Computed values

A two-dimensional structure of PbSn₃O₄ in Pmm2 (2L) was studied in PBE+D3(BJ) (remark: doubtful), where its electron affinity equals 3.79 eV.
cesium hexafluoromanganate(IV) (Cs₂MnF₆) in Fm3̄m was studied in DFT-PBEsol, where its volume equals 19.5 Å³/atom.
The (112̄0) facet of RuIr in P6̄m2 (8.2-Å-thick slab) was studied in DFT-PBE, where its computed band gap equals 0.00 eV.
Within PET-OMat-S (machine-learned potential), the (1 1 1) facet of nickel disilicide (NiSi₂) in Fm3̄m (18.7-Å-thick slab) is found to have a surface energy of 1.10 J/m2.
K₃RbTa₄O₁₂ in C2 was studied in DFT (LDA) (remark: doubtful), where its hole mass (harmonic mean over directions) equals 6.088 m_e.
Within BLYP, B2 RuTi in Pm3̄m (remark: doubtful: it includes the strain energy of another functional's geometry) is found to have a formation energy of -0.71 eV/atom. In the lab, it shows a formation enthalpy of -154 kJ/mol (by calorimetry).
Within PET-OMat-S (machine-learned potential), MoNiSi₄ in C2/m is found to have a volume of 14.6 Å³/atom.
The (1 0 0) facet of t-zirconia (7.2-Å-thick slab) was studied in BLYP (remark: doubtful: it includes the strain energy of another functional's geometry), where its surface energy equals 0.74 J/m2. Measurements on ZrO2 (tetragonal, P42/nmc) find a mean surface energy of 0.9 J/m² (powder, nanostructure, surface enthalpy, nanocrystalline, area from XRD crystallite size, oxide melt solution calorimetry).
A two-dimensional structure of alpha-bismuth telluride (2L) was studied in rev-vdW-DF2, where its electron affinity equals 4.68 eV. Experimentally, Bi2Te3 (R-3m) has an electron affinity of 5.2 eV.
Within DFT-PBE, the (110) surface of Ti2CuAl in Pmmm (4.7 Å film) is found to have a mean distance to the nearest neighbour of 2.597 Å, a distance between the film's outermost nuclei of 3.306 Å and a shortest distance between two atoms of 2.537 Å.
Within PET-OMat-S (machine-learned potential), a neutral vacant zirconium site in ZrTi₄N₅ in R3̄m (vs. pure elements, 40 atoms/cell) is found to have a formation energy of 2.46 eV.
Within MACE-MPA-0 (machine-learned potential), pyrochlore lanthanum dititanate is found to have a formation energy of -3.46 eV/atom.
Within DFT (LDA), Bi substituting for Ge (site 1 of 2) in SnGe2SiO8 in Cmm2 (1 in 4) (remark: doubtful: it includes the strain energy of another functional's geometry) is found to have a substitution energy of 4.18 eV.
Within r²SCAN+D3(BJ), arsenic on a lattice site in t-selenium (1 out of 27) is found to have a lattice constant a of 4.252 Å, a lattice constant c of 5.033 Å, a mean distance from the doped site to its 2 nearest neighbours of 2.424 Å and a change in volume per atom of -3.154 %.
A two-dimensional structure of WMoS₄ in Pmmn (2L) was studied in PBE+D3(BJ) (remark: doubtful), where its electron effective mass equals 0.81 m_e.
Neutral antisite cadmium on the tellurium sublattice in Cd₂SeTe in P4̄m2 (supercell of 32 atoms) was studied in HSE06@PBE, where its computed widest gap near the Fermi level equals 1.244 eV and its computed gap between filled and empty levels equals 1.244 eV.
The (1 0 0) facet of marcasite-type ruthenium diarsenide (8.1-Å-thick slab) was studied in DFT-PBE, where its work function equals 4.81 eV.
Al substituting for Mn in Fe2Mn in P-3m1 (11.1% Al) was studied in DFT-PBEsol (remark: not the ground state), where its density of states within about 0.4 eV of the Fermi level equals 1.329 states/eV per atom, its spin polarisation near the Fermi level equals -0.50 %, its net spin moment of the cell equals 10.03 μB and its largest spin moment on one atom equals 1.419 μB.
Within DFT-PBEsol, the (1 0 0) facet of zirconium titanate (ZrTiO₄) in C2/m (5.1-Å-thick slab) is found to have an electron affinity of 3.62 eV.
Within r²SCAN+rVV10, NbW₃Se₈ in Pmm2 is found to have a density of states within about 0.4 eV of the Fermi level of 0.267 states/eV per atom.
The (101̄0) facet of TiVC₂ in R3̄m (4.3-Å-thick slab) was studied in DFT-PBE, where its work function equals 4.27 eV.
Within DFT-PBEsol, zircon-type dysprosium vanadate is found to have a magnetic moment of 0.83 μB/atom.
Within PBE+D3(BJ), a sheet of ScSb3Se2Te4 in Pm (1 layer) (remark: doubtful) is found to have an ionization potential of 5.25 eV.
Within DFT-PBE, HfGeSi4N8 in I-4 is found to have a volume of 11.0 Å³/atom.